Simulation summary

At the DFT (PBEsol) level, Cd5ZnS6 (P3m1) (remark: doubtful) shows an average high-frequency dielectric constant of 6.252 and a zero-frequency electronic refractive index (directional average) of 2.500.
According to DFT (PBEsol), wurtzite aluminium antimonide (remark: doubtful) has an average high-frequency dielectric constant of 11.73 and a zero-frequency electronic refractive index (directional average) of 3.426. When AlSb (F-43m) is measured, the refractive index is 3.5 (at the band gap energy). When AlSb (cubic, F-43m) is measured, the electronic permittivity is 10.24.
According to DFT (PBEsol), barium triselenide (BaSe3) (P-421m) (+1.5% uniaxial strain along [100]) (remark: doubtful) has an average high-frequency dielectric constant of 9.496 and a zero-frequency electronic refractive index (directional average) of 3.082.
According to DFT (PBEsol), SrMg2N2 (P-3m1) (-2.4% biaxial strain in the (0001) plane) has an average high-frequency dielectric constant of 6.211 and a zero-frequency electronic refractive index (directional average) of 2.492.
At the DFT (PBE) level, rock-salt PbTe (Fm-3m) (+1.5% uniaxial strain along [001]) (remark: doubtful) shows an average high-frequency dielectric constant of 25.87 and a zero-frequency electronic refractive index (directional average) of 5.086. When unstrained PbTe (Fm-3m) is measured, the electronic permittivity is 32.8 and the refractive index is 5.7 (infrared).
At the DFT (PBE) level, zinc-blende gallium(III) phosphide (F-43m) shows an average high-frequency dielectric constant of 10.64, a zero-frequency electronic refractive index (directional average) of 3.262 and a birefringence Δn (n_e − n_o) of 0.000. In the lab, GaP (F-43m) shows an electronic permittivity of 9.07 and a refractive index of 2.964 (at 10000 nm).
At the DFT (r2SCAN) level, ZrSi2N4 (R3m) (+1.2% biaxial strain in the (0001) plane) shows an average high-frequency dielectric constant of 7.022, a zero-frequency electronic refractive index (directional average) of 2.650 and a birefringence Δn (n_e − n_o) of 0.209.
According to PBE+D3(BJ), zirconium(IV) molybdate (ZrMo2O8) (P-3m1) (-1.5% biaxial strain in the (0001) plane) has an average high-frequency dielectric constant of 3.969, a zero-frequency electronic refractive index (directional average) of 1.992 and a birefringence Δn (n_e − n_o) of -0.151.
At the PBE+D3 level, AlCl3 (C2/m) shows an average high-frequency dielectric constant of 3.097 and a zero-frequency electronic refractive index (directional average) of 1.760. Measurements on it find a refractive index of 1.56 (at 589 nm).
According to DFT (PBEsol), ZnO (F-43m) (-3% biaxial strain in the (110) plane) (remark: doubtful) has an average high-frequency dielectric constant of 6.237 and a zero-frequency electronic refractive index (directional average) of 2.498. As measured, unstrained ZnO (2H, P63mc) has an electronic permittivity of 3.72. As measured, unstrained ZnO (zincite, P63mc) has a refractive index of 2.013 (at 589 nm).
According to DFT (PBE), In2AlN3 (R3) (remark: doubtful) has an average high-frequency dielectric constant of 7.380 and a zero-frequency electronic refractive index (directional average) of 2.716.
According to DFT (PBE), tetragonal ZrOS (P4/nmm) (+2% biaxial strain in the (001) plane, other dimensions held) (remark: doubtful) has an average high-frequency dielectric constant of 10.32 and a zero-frequency electronic refractive index (directional average) of 3.213.
At the DFT (PBEsol) level, zinc-blende ScN (F-43m) shows an average high-frequency dielectric constant of 6.751, a zero-frequency electronic refractive index (directional average) of 2.598 and a birefringence Δn (n_e − n_o) of 0.000. In experiments on ScN (Fm-3m), the electronic permittivity is 8.3 (film, spectroscopic ellipsometry) and the refractive index is 2.46.
According to DFT-LDA, TiSnS4 (I-4) (+1.5% uniaxial strain along [001]) (remark: doubtful) has an average high-frequency dielectric constant of 8.326.
At the DFT (PBE) level, NaMgSb (P4/nmm) (remark: doubtful) shows an average high-frequency dielectric constant of 9.494 and a zero-frequency electronic refractive index (directional average) of 3.081.
According to DFT (r2SCAN), rutile (titania) (+1% biaxial strain in the (001) plane, other dimensions held) has an average high-frequency dielectric constant of 6.986, a zero-frequency electronic refractive index (directional average) of 2.643 and a birefringence Δn (n_e − n_o) of 0.259. Experimentally, unstrained TiO2 (rutile, P42/mnm) has an electronic permittivity of 7.37 (weighted mean over directions), a refractive index of 2.7 (in air) and a size of the birefringence of 0.279 (single crystal, at 650 nm).